formula  symmetry  theory  atomic volume [Å³ per atom]  experiment
orthorhombic SnS  Pnma  rev-vdW-DF2  24.6  volume 24.31 Å³/atom (diffraction)